Simulation summary

According to DFT (PBEsol), monoclinic Zr4Ti2O3 [C2/m, No. 12] has a vL (polycrystal) of 6.779 km/s, a shear sound speed (polycrystalline) of 3.740 km/s and a θD from elastic constants of 508.6 K.
According to TM, monoclinic La2ScIn3Te6 [Cm, No. 8] (remark: doubtful: it includes the strain energy of another functional's geometry) has a mixing enthalpy with respect to R3m ScInTe2 and R3m LaInTe2 of 15.38 meV per atom.
According to rVV10, monoclinic Ba3SrAu2O4Br2 [Cm, No. 8] has a theoretical direct band gap of 2.139 eV.
At the DFT (PBEsol) level, monoclinic MgNb2S6 [C2/m, No. 12] shows an enthalpy of formation of -0.82 eV/atom.
According to DFT (PBEsol), tetragonal ZnLaScCd [I-4m2, No. 119] (in the MgLaScCd lattice) (remark: without LO-TO splitting) has a highest Γ-point phonon frequency of 136 cm⁻¹.
According to SevenNet-0 (machine-learned potential), NdRuSi3 [I4mm] has an enthalpy of formation of -0.72 eV/atom.
At the CHGNet 0.3.0 (machine-learned potential) level, hexagonal Ba2CuAu [P63/mmc, No. 194] (-1.5% strain applied along the [1-100] axis) shows a volume of 38.3 A^3/atom.
At the WC level, L12 Pt3Ga [Pm-3m] (remark: without LO-TO splitting) shows a highest Γ-point phonon frequency of 191 cm⁻¹.
According to r2SCAN meta-GGA, orthorhombic Li3ClI2 [Imm2, No. 44] (under biaxial strain of +0.75% in the (001) plane) has a maximum first-shell bond length around lithium of 2.469 Å and a (001) out-of-plane strain of -1.153 %.
At the BEEF-vdW level, tetragonal MgAg2Sn [P4/mmm, No. 123] shows an enthalpy of formation of -0.09 eV/atom.
According to HSE06+BSE, CaHfO3 [Imma] has a n(589 nm) with excitonic effects of 2.115.
According to r2SCAN meta-GGA, orthorhombic Rb2P5N [Fmmm, No. 69] (remark: doubtful) has a static εr of 7.7.
According to DFT (PBEsol), YTi3 [Cmcm] has an incompressibility of 86 GPa.
Measurements on NbZn3 (Pm-3m) find a volume of 15.22 Å³/atom (diffraction). At the HISS level, L12 NbZn3 [Pm-3m, No. 221] shows a volume of 15.0 A^3/atom.
According to r2SCAN meta-GGA, orthorhombic V5Pd [Cmmm, No. 65] (P = 4.5 GPa) has a maximum first-shell bond length around palladium of 2.978 Å and a ΔV/V0 of -2.119 %.
According to r2SCAN meta-GGA, tetragonal Sr2PdAgN [P4/mmm, No. 123] (remark: doubtful) has a ħω_p (directional average) of 3.256 eV.